Benchmark for SmPS4 (I41/acd)

Volume
- calculated, r2SCAN: 23.7 Å³/atom
- lab: 23.26 Å³/atom (diffraction)